Compound	Space group	System	Method	Theoretical energy gap [eV]	measured
Ga2In2S3Te	-	2D sheet	PBEsol	1.26	-
Cl2ErP2Ta	R-3m, No. 166	at p = 6 GPa	PBE	0.00	-
HfZr3O8 (hafnium zirconium oxide)	Amm2, No. 38	+3% (001) biaxial strain	HSE06@PBE	5.55	-
rhombohedral elemental bismuth	-	under +3% shear between [1-100] and [0001]	LDA	0.00	unstrained Bi (R-3m): smallest direct gap 0.01 eV (semimetal, gap at L point, approximate)
Ni3O6S	R3, No. 146	at the lattice parameters of Ni3SeO6	HSEsol	2.94	-
VC (vanadium(IV) carbide)	P6_3/mmc, No. 194	-	BLYP	0.00	VC (NaCl type, Fm-3m): band gap 0 eV (a metal, no gap)
HfPtS4	P2/m	-0.75% biaxial strain in the (100) plane	HSE03	1.21	-
La2YLuO6 (lanthanum yttrium lutetium oxide)	P3m1, No. 156	ordered P3m1 structure with 20% unlike-atom pairs	PBEsol	3.32	-
Ag2AlInTe4	I-4	-0.8% biaxial strain in the (001) plane	r²SCAN	1.08	-
BGaN3Sc	P3m1, No. 156	at the lattice parameters of GaAlBN3	r²SCAN	3.15	-
Cd3Hg2S3Se2	R3m, No. 160	-0.5% (0001) biaxial strain	PBE	0.00	-
InAlPAs	P3m1	+3% uniaxial strain along [11-20]	HSE06@PBE	1.15	-
BrNNi2	P-6m2, No. 187	-	r²SCAN	0.00	-
MgCdS2	R-3m	-2.4% uniaxial strain along [11-20], other dimensions held	GLLB-SC	2.70	-
MgCdSn2O6 (magnesium cadmium tin oxide)	R3, No. 146	-2% (0001) biaxial strain	PBEsol	1.87	-
As4Cu6Hg3S12	R3, No. 146	-	r²SCAN0	2.17	-
beta-trimagnesium diarsenide	-	-	PBEsol	0.85	Mg3As2 (cubic, Ia-3): band gap 2.6 eV
Mo3AgS3	P63/m	-	PBEsol	0.00	-
2H-CuAlO2	P63/mmc	-	GW (G0W0@PBE)	3.02	-
CuTaS3 (copper tantalum sulfide)	Pnma, No. 62	+2% (001) biaxial strain	r²SCAN0	2.12	CuTaS3 (Pnma): optical gap 1.0 eV (roughly, at an unstated temperature, by diffuse reflectance, on a powder)
ZnSb2 (zinc antimonide)	Pa-3, No. 205	-	LDA	0.00	-
GeSi2O6	C222	-	HSEsol	6.33	-
HfMoNbSe6 (hafnium molybdenum niobium selenide)	P3m1, No. 156	-	LDA	0.00	-
HfTi2NiSi4 (hafnium titanium nickel silicide)	Pm, No. 6	at p = 15 GPa	PBE	0.00	-